formula & space group & case & method & atomic volume [Å^3/atom] & observed \\
\hline
Sc3GeN3 & P4/mmm, No. 123 & - & DFT-r2SCAN & 13 & - \\
GaZr2NS2 & P-3m1, No. 164 & - & DFT-r2SCAN & 17 & - \\
Cs5BaPd9Se12 & Cm & - & DFT-r2SCAN & 29 & - \\
MgCo8CdB8 & Pmmn, No. 59 & - & DFT-r2SCAN & 9 & - \\
TaMoN & P4/nmm, No. 129 & - & rev-vdW-DF2 & 12 & volume 12.34 Å³/atom (diffraction) \\
NdZrSb & I4/mmm, No. 139 & - & DFT-r2SCAN & 27 & - \\
MgPdTeO6 & P42nm, No. 102 & - & DFT-r2SCAN & 11 & - \\
Sr9Bi4O3 & I4mm, No. 107 & - & DFT-r2SCAN & 30 & - \\
NbCoNi14Cu14H16 & P4, No. 75 & - & DFT-r2SCAN & 8 & - \\
Sr3Al2Si3O12 & Ia-3d & - & DFT-r2SCAN & 11 & volume 10.96 Å³/atom (diffraction) \\
3R-MoSeS & R3m, No. 160 & - & r2SCAN+rVV10 & 19 & - \\
HfTaSnB3 & Cmcm, No. 63 & - & DFT-r2SCAN & 13 & - \\
Ir28Zn28B & P3, No. 143 & spin-unpolarized & DFT-r2SCAN & 14 & - \\
RbNaO & P4/nmm, No. 129 & - & DFT-r2SCAN & 18 & - \\
LiTa4Se8 & C2/m, No. 12 & spin-unpolarized & r2SCAN+D4 & 21 & - \\
LiCa7Cu8O16 & Cm, No. 8 & - & DFT-HSE06 & 12 & - \\
Mo7Tc2Pb & P4/nmm, No. 129 & - & r2SCAN+rVV10 & 17 & - \\
Be4Te3Se & I-42m, No. 121 & - & r2SCAN+rVV10 & 21 & - \\
Ti22Ta2O49 & Pmm2, No. 25 & - & r2SCANh & 11 & - \\
TaV2Sn2C2 & R-3m, No. 166 & - & DFT-PBEsol & 14 & - \\
Tl2NbV5O16 & P21/m & - & DFT-r2SCAN & 15 & - \\
TiFe3Si2 & P-3m1 & - & DFT-r2SCAN & 11 & - \\
La2H2TeF2 & R-3m, No. 166 & - & DFT-HSE06 & 18 & - \\
Dy5Cr(BO3)6 & P-3, No. 147 & - & DFT-r2SCAN & 11 & - \\
CdZn4Te5 & P3m1, No. 156 & - & r2SCAN+rVV10 & 29 & - \\
Cd10P2O4S9F4 & P-4 & - & r2SCAN+rVV10 & 20 & - \\
Nb3SeS4 & P3m1, No. 156 & - & r2SCAN+rVV10 & 19 & - \\
IrB & Pnma, No. 62 & - & DFT-r2SCAN & 11 & - \\
HfTiTe & P4/nmm, No. 129 & - & r2SCAN+D4 & 23 & - \\
Ca3V2O8 & R-3c, No. 167 & - & DFT-r2SCAN & 13 & - \\
RbNbTeO6 & Imma, No. 74 & - & r2SCAN+rVV10 & 15 & - \\
In8Bi & P-31m, No. 162 & - & r2SCAN+rVV10 & 27 & - \\